DFT results

GW (G0W0 from PBEsol) run on SnGe₃Se₄ (space group Pm) finished: calculated bandgap = 0.86 eV
DFT-r2SCAN run on Ge₅Se₄Te (space group C2/m), under 0.5 GPa pressure finished: unit-cell edge length a = 13.29 Å, lattice constant b = 4.018 Å, lattice parameter c = 9.836 Å, density ρ = 5.853 g/cm3, mean NN distance = 2.769 Å
SevenNet-l3i5 (machine-learned potential) run on MgCdTe₂ (space group P3m1) finished: E_f = -0.67 eV/atom
DFT-PBEsol run on SnSiGeO6 (space group P1) finished: longest Sn bond length in the first coordination shell = 1.949 Å
DFT-PBE run on Ti₃AlC₂ (titanium aluminum carbide 312) (space group P6₃/mmc) finished: D(E) averaged from about 0.4 eV below to about 0.4 eV above E_F = 0.327 states/eV per atom
optB88-vdW run on LiAgO (space group P6₃/mmc) finished: calculated bandgap = 0.00 eV
PBE+D3(BJ) run on GeSi₃O₈ (space group C2), under biaxial strain of +2% in the (001) plane finished: calculated bandgap = 4.57 eV
WC run on La2YAl3O9 (space group P-3m1) finished: m_e* = 0.49 mₑ
WC run on Laves phase Bi₂Cs (space group Fd3̄m) (remark: doubtful: the k-mesh, or the interpolation on it, may be too coarse) finished: D(E) averaged from about 0.2 eV below to about 0.2 eV above E_F = 0.741 states/eV per atom
DFT-PBE run on wurtzite InN (space group P63mc), +2.4% biaxial strain in the (0001) plane, other dimensions held (remark: without LO-TO splitting) finished: ω_max(Γ) = 508 cm-1 [experiment: InN (F-43m): highest zone-centre phonon = 457 cm⁻¹ (film, Raman scattering)]
MACE-MPA-0 (machine-learned potential) run on GeSi₃ (space group Cm), ε_[100] = +1.5%, uniaxial finished: volume per atom = 21.2 A^3/atom
SevenNet-0 (machine-learned potential) run on VSiC₂ (space group P3m1) finished: minimum optical phonon frequency ω_min at the Γ point (imaginary modes negative) = 62.87 cm-1